[DFT (PBEsol)] NaLiWO4 (I-4): C33 = 36.93 GPa, C44 = 10.65 GPa, VRH Poisson's ratio = 0.379, longitudinal sound speed in the polycrystalline material = 3.198 km/s, S-wave velocity of the polycrystalline material = 1.413 km/s, elastic Debye temperature θ_D = 187.4 K
[DFT (r2SCAN)] Fe5WSi4 (P4/mmm): C33 = 505.7 GPa, C44 = 155.9 GPa, VRH Poisson's ratio = 0.268, longitudinal sound speed in the polycrystalline material = 7.467 km/s, S-wave velocity of the polycrystalline material = 4.203 km/s, elastic Debye temperature θ_D = 632.5 K
[DFT (r2SCAN)] Ta2Nb3 (I4/mmm), on the lattice of Ta2Mo3: C33 = 356.9 GPa, C44 = 45.44 GPa, VRH Poisson's ratio = 0.399, longitudinal sound speed in the polycrystalline material = 5.048 km/s, S-wave velocity of the polycrystalline material = 2.069 km/s, elastic Debye temperature θ_D = 274.2 K [experiment: unstrained Nb0.6Ta0.4 (alloy, Im-3m): Debye temperature 260 K]
[HSE06+D3] AlS (P-3m1): C33 = 22.61 GPa, C44 = 3.90 GPa, VRH Poisson's ratio = 0.267
[hybrid DFT (HSE06)] 211 MAX phase Nb2AlC: C33 = 317.9 GPa, C44 = 151.9 GPa, VRH Poisson's ratio = 0.225, longitudinal sound speed in the polycrystalline material = 7.348 km/s, S-wave velocity of the polycrystalline material = 4.379 km/s, elastic Debye temperature θ_D = 593.1 K [experiment: Poisson's ratio 0.21 (polycrystal, ultrasonic speeds of sound), longitudinal speed of sound 7165 m/s (211 MAX phase), transverse speed of sound 4306 m/s, or 4.306 km/s (211 MAX phase), Debye temperature 540 K (polycrystal, calorimetric, low-temperature heat capacity)]
[DFT (PBEsol)] Os4Pt5 (I4/mmm): C33 = 536.6 GPa, C44 = 190.2 GPa, VRH Poisson's ratio = 0.291, longitudinal sound speed in the polycrystalline material = 5.002 km/s, S-wave velocity of the polycrystalline material = 2.716 km/s, elastic Debye temperature θ_D = 369.6 K
[DFT (PBEsol)] Cs3Ag2I (P4/mmm): C33 = 14.81 GPa, C44 = 7.48 GPa, VRH Poisson's ratio = 0.237, longitudinal sound speed in the polycrystalline material = 1.987 km/s, S-wave velocity of the polycrystalline material = 1.167 km/s, elastic Debye temperature θ_D = 110.2 K
[DFT (PBEsol)] LaY2O4I (P4/mmm): C33 = 77.28 GPa, C44 = 2.38 GPa, VRH Poisson's ratio = 0.350
[DFT (r2SCAN)] MgRuNi2C (P4/mmm): C33 = 495.7 GPa, C44 = 94.69 GPa, VRH Poisson's ratio = 0.285, longitudinal sound speed in the polycrystalline material = 6.844 km/s, S-wave velocity of the polycrystalline material = 3.751 km/s, elastic Debye temperature θ_D = 551.1 K
[DFT (PBEsol)] ScRhGeAl4 (P4/mmm): C33 = 200.7 GPa, C44 = 49.30 GPa, VRH Poisson's ratio = 0.283, longitudinal sound speed in the polycrystalline material = 6.172 km/s, S-wave velocity of the polycrystalline material = 3.398 km/s, elastic Debye temperature θ_D = 441.8 K
[DFT (r2SCAN)] Hf3RhFe2Al3 (P-62m): C33 = 184.2 GPa, C44 = 96.94 GPa, VRH Poisson's ratio = 0.336, longitudinal sound speed in the polycrystalline material = 4.981 km/s, S-wave velocity of the polycrystalline material = 2.476 km/s, elastic Debye temperature θ_D = 330.0 K
[DFT (r2SCAN)] NbNO5 (P4/nmm) (remark: doubtful: two programs disagree under PBEsol): C33 = 189.5 GPa
[DFT (r2SCAN)] Pd5Pt (P-62m): C33 = 284.2 GPa, C44 = 26.40 GPa, VRH Poisson's ratio = 0.415, longitudinal sound speed in the polycrystalline material = 4.268 km/s, S-wave velocity of the polycrystalline material = 1.628 km/s, elastic Debye temperature θ_D = 222.7 K
[DFT (r2SCAN)] HfCuSi2 (P4/nmm): C33 = 201.4 GPa, C44 = 121.5 GPa, VRH Poisson's ratio = 0.223, longitudinal sound speed in the polycrystalline material = 5.749 km/s, S-wave velocity of the polycrystalline material = 3.432 km/s, elastic Debye temperature θ_D = 458.0 K
[DFT (r2SCAN)] V2TaIr9 (P4/mmm): C33 = 580.1 GPa, C44 = 278.2 GPa, VRH Poisson's ratio = 0.229, longitudinal sound speed in the polycrystalline material = 5.773 km/s, S-wave velocity of the polycrystalline material = 3.423 km/s, elastic Debye temperature θ_D = 466.5 K
[DFT (PBEsol)] InB2NSb2 (P3m1), on the lattice of GaB2NSb2: C33 = 294.3 GPa, C44 = 40.31 GPa, VRH Poisson's ratio = 0.314, longitudinal sound speed in the polycrystalline material = 5.729 km/s, S-wave velocity of the polycrystalline material = 2.982 km/s, elastic Debye temperature θ_D = 394.0 K